Compound & Symmetry & System & Method & Remark & Result & experiment \\
\hline
monoclinic ZnCd$_2$Te$_3$ & Cc, No. 9 & - & r2SCAN with the gap of HSE06, with independent particles & - & maximum principal index of refraction at λ = 1550 nm 2.74 & - \\
(201)-oriented monoclinic Ti$_2$Zr$_2$N$_3$ surface & C2/m, No. 12 & - & r2SCAN meta-GGA & - & specific surface energy 1.89 J m-2 & - \\
CuBe2GaS4 & I-4 & window: 150 450 & HSE06 hybrid DFT & - & HSE06 phonon frequency ω of the strongest Raman-active mode with 150 < ω < 450 cm⁻¹ 362 cm-1; Raman scattering efficiency of the strongest peak in the 150–450 cm⁻¹ range (HSE06) 341.3 10⁻⁹ per cm and steradian; total Raman scattering efficiency in the 150–450 cm⁻¹ range (HSE06, LO modes excluded) 984.4 10⁻⁹ per cm and steradian; fraction of the full spectrum's integrated Raman intensity due to the strongest line from 150 to 450 cm⁻¹, calculated with HSE06 33 %; highest Γ-point phonon frequency without LO–TO splitting (HSE06) 568 cm-1 & - \\
orthorhombic Ga$_3$Ti$_{10}$Sb$_3$ & Fmm2, No. 42 & - & anisotropic Eliashberg theory in PBEsol & - & superconducting critical temperature T$_c$ (anisotropic Migdal–Eliashberg) 0.2 K & - \\
cubic Ir$_3$WTi$_4$ & Im$\bar{3}$m, No. 229 & - & DFT (PBEsol) & - & D$_{calc}$ 13.43 g/cm3; E$_{hull}$ (compound itself excluded from the hull) 7 meV per atom; total density of states (TDOS) at E$_F$ 0.75 per eV per atom & - \\
hexagonal RbMgCO$_3$F & P$\bar{6}$2m, No. 189 & - & r2SCAN meta-GGA & - & D$_{calc}$ 3.40 g/cm3; E$_{hull}$ (compound itself excluded from the hull) -12 meV per atom; E$_{coh}$ 5.23 eV per atom & - \\
rhombohedral Sc$_2$S$_3$O$_{12}$ & R$\bar{3}$, No. 148 & - & r2SCAN meta-GGA & - & shear modulus μ 25 GPa; modulus of elasticity in tension 61 GPa & - \\
KNaLaTaO5 & P4/nmm & (001) surface & r2SCAN meta-GGA & - & ionization potential (IP) 4.62 eV & - \\
trigonal Ag$_2$CaSe$_2$ & P$\bar{3}$m1, No. 164 & - & an optimally tuned hybrid with spin-orbit coupling & - & computed VBM–CBM gap 1.78 eV & - \\
Ho2O2(CN2) & P-3m1 & - & a learned potential, harmonic, on a structure that the potential relaxed and DFT didn't & - & wavenumber of the lowest-lying q = 0 optical phonon computed with an ML potential (negative for an unstable mode) 94 cm-1; highest Γ-point phonon frequency without LO-TO splitting (machine-learning potential) 2110 cm-1; MLIP-predicted frequency of the softest cell-doubling mode (negative for an unstable mode) 14 cm-1; most negative phonon frequency (MLIP, 0 if no imaginary modes) 0 cm-1; maximum phonon frequency (machine-learning potential) 2187 cm-1; average phonon frequency from a machine-learning interatomic potential 450 cm-1 & - \\
B2 RhLu & - & - & r2SCAN meta-GGA & - & volume per atom 18.5 A^3/atom & volume 18.53 Å³/atom (diffraction) \\
(100)-oriented orthorhombic HfSc surface & Pmma, No. 51 & - & r2SCAN meta-GGA & - & specific surface energy 1.68 J m-2 & - \\
(331)-oriented half-Heusler RuNbSb surface & - & - & r2SCAN+rVV10 & may be polar & specific surface energy 2.38 J m-2 & - \\
wurtzite GaP & - & - & r2SCAN+rVV10 & - & shear modulus μ 57 GPa; modulus of elasticity in tension 141 GPa & GaP (F-43m): shear modulus 55.3 GPa (isotropic average of measured elastic constants), Young's modulus 140 GPa \\
Mo2CrB2 & P4/mbm & - & r2SCAN meta-GGA & - & largest local moment 1.27 μ_B; J$_s$ 0.00 T; absolute value of the spin polarization at E$_F$ 0.00 %; lowest energy among non-FM spin configurations, referenced to FM -25 meV per magnetic atom & - \\
cryolite (AlNa$_3$F$_6$) & - & - & r2SCAN meta-GGA & - & lattice thermal conductivity along the most conductive direction at 300 K (BTE, r2SCAN) 1.54 W/mK & - \\